yttria (Y2O3) (space group R-3c, no. 167) was studied in HSE06, where its computed band gap equals 6.05 eV. In the lab, Y2O3 (Ia-3) shows a band gap of 5.5 eV. Within PBEsol, anatase titanium dioxide (space group I41/amd, no. 141) is found to have a static relative permittivity of 50.6. As measured, TiO2 (I41/amd) has a static permittivity of 31 (anatase, average over directions). Within BEEF-vdW, AlGaP2O8 (space group C2) is found to have a V/N of 14.7 Å^3/atom. delta′-NbN (space group P63/mmc) was studied in r2SCAN, where its V/N equals 10.7 Å^3/atom. As measured, NbN (P63/mmc) has a volume of 10.55 Å³/atom (diffraction). GaAl3PSb3 (space group Pm, no. 6) was studied in r2SCAN, where its computed minimum direct band gap equals 0.919 eV. Within r2SCAN, Ru3Ir2Ag (space group P3m1, no. 156) is found to have an electronic DOS in a window of about ±0.2 eV centered on the Fermi energy of 0.938 states/eV per atom, a directionally averaged bare plasma frequency of 7.169 eV, a free-carrier plasma energy in the ab plane of 8.089 eV, a Drude plasma energy ħω_p along the c axis of 4.829 eV, a direction-averaged resistivity scaling figure of merit (ρ0λ) of 5.727 10⁻¹⁶ Ω m² and an in-plane ρ0 × λ (⊥ c) of 4.449 10⁻¹⁶ Ω m². Within r²SCAN-L, Ga8P4As3Sb (space group P3m1) is found to have a formation energy from the elements of -0.38 eV/atom. Ti4RhAg (space group P4/mmm) was studied in MACE-MPA-0 (machine-learned potential), where its lowest optical-branch frequency at the BZ center (negative for an imaginary mode) equals 88.49 cm⁻¹. SnMo2S5Se (space group Cm, no. 8) ((001) in-plane biaxial strain of -3%, no out-of-plane cell relaxation) was studied in rVV10 (remark: doubtful), where its elastic strain energy equals 14.96 meV/atom. MgCu2SiS4 (space group Pmn21, no. 31) (+0.5% (001) biaxial strain) was studied in WC, where its computed minimum direct band gap equals 1.659 eV. When unstrained MgCu2SiS4 (Pmn21) is measured, the band gap is 3.2 eV (powder, UV/Vis/NIR diffuse reflectance). Within r2SCAN, Cu2ZnTiS2Se2 (space group Fmm2, no. 42) is found to have a V/N of 20.3 Å^3/atom. FePd2Pt (space group Fmmm, no. 69) was studied in PBEsol, where its electronic DOS in a window of about ±0.4 eV centered on the Fermi energy equals 1.024 states/eV per atom, its degree of spin polarisation around EF equals -26.67 %, its highest zone-center phonon frequency of the computed cell equals 232.5 cm⁻¹ and its maximum local spin moment equals 3.239 μB. HfV2PtS8 (space group C2/m, no. 12) was studied in PBEsol, where its formation energy from the elements equals -0.87 eV/atom. LaSc2S3 (space group P-3m1) was studied in PET-OMat-S (machine-learned potential), where its lowest optical-branch frequency at the BZ center (negative for an imaginary mode) equals 110.6 cm⁻¹. CdI2-type SiS2 (space group P-3m1) (+0.5% uniaxial strain along [11-20]) was studied in HSE06+D3(BJ), where its computed minimum direct band gap equals 2.863 eV. Within PET-OMAD-S (machine-learned potential), BaMg4Ga2Al (space group P4/mmm, no. 123) is found to have a C44 of 26.03 GPa, a νH of 0.244, a longitudinal wave speed cL in a polycrystal of 4.464 km s⁻¹, a shear sound speed (polycrystalline) of 2.598 km s⁻¹ and a Debye temperature derived from elastic moduli of 295.1 K. Within PBEsol, AgSbSe (space group Pnma, no. 62) is found to have a G_Hill of 10.99 GPa, a Young's modulus (Voigt–Reuss–Hill average) of 30.53 GPa, a νH of 0.389, a longitudinal wave speed cL in a polycrystal of 3.178 km s⁻¹, a shear sound speed (polycrystalline) of 1.353 km s⁻¹ and a Debye temperature derived from elastic moduli of 149.1 K. In2AlNSb2 (space group P3m1) (at 6 GPa) was studied in r²SCAN-L, where its electronic DOS in a window of about ±0.2 eV centered on the Fermi energy equals 0.172 states/eV per atom. Within PET-OMat-S (machine-learned potential), YZn2Ge (space group Amm2, no. 38) is found to have a lowest optical-branch frequency at the BZ center (negative for an imaginary mode) of 58.33 cm⁻¹. Within PBEsol+D3(BJ), CuAlS2 (space group P63/mmc) is found to have a V/N of 17.6 Å^3/atom. In the lab, CuAlS2 (I-42d) shows a volume of 18.38 Å³/atom (diffraction). Ga4Te3Se (space group P3m1) (+1.5% shear strain between [0001] and [11-20]) was studied in MACE-MPA-0+D3(BJ) (machine-learned potential) (remark: without LO-TO splitting), where its top zone-centre optical mode equals 257 cm⁻¹. Within rMS-RPBEl, B2PAs (space group P-4m2, no. 115) (-1.2% strain applied along the [100] axis) is found to have a V/N of 12.7 Å^3/atom. PbSi4C5 (space group R3m, no. 160) was studied in PET-OMat-S+D3(BJ) (machine-learned potential), where its G_Hill equals 135.1 GPa, its Young's modulus (Voigt–Reuss–Hill average) equals 323.6 GPa, its C11 equals 382.4 GPa, its C12 equals 75.45 GPa, its C13 equals 59.27 GPa and its C33 equals 454.9 GPa. MoMn2Pt (space group P4/mmm, no. 123) (with the lattice vectors of CrMn2Pt) was studied in PBEsol, where its total magnetic moment per atom equals 0.40 μB per atom.